First-principles data

| Crystal | Space group | Case | Functional | Volume [Å³ per atom] | measured |
|---|---|---|---|---|---|
| Mo3ReS8 | Imm2 | - | rev-vdW-DF2 | 17.7 | - |
| WNbS2Se2 | P-6m2 | - | PBE+D3(BJ) | 19.2 | - |
| RhIr2 | P-3m1 | - | PBE | 14.3 | - |
| Ba2O9SrTi3 | Amm2 | - | SevenNet-0 (machine-learned potential) | 13.2 | - |
| InPS4 | I-4 | +1.5% uniaxial strain along [001] | PBEsol | 23.8 | unstrained InPS4 (I-4): volume = 23.87 Å³/atom (diffraction) |
| ordered ScTa0.5Nb0.5N2 | P3m1 | - | PET-MAD-S 1.6 (machine-learned potential) | 10.8 | - |
| Pb2WO5 | C2/m | - | PET-MAD-S 1.6 (machine-learned potential) | 17.6 | - |
| GePd2 | P63/mmc | P = 5 GPa | PBEsol | 14.3 | - |
| 2H-CdI2 | P-3m1 | - | SevenNet-l3i5+D3(BJ) (machine-learned potential) | 35.4 | CdI2 (P3m1): volume = 35.47 Å³/atom (diffraction) |
| CdMnSe2 | R-3m | - | PBE | 21.8 | - |
| HfZr3O8 | P-4m2 | -3% uniaxial strain along [001] | PBE | 11.2 | - |
| ordered Sn0.25Ge0.75O2 | Pmmm | -1.5% (001) biaxial strain | PET-MAD-S 1.6 (machine-learned potential) | 9.8 | - |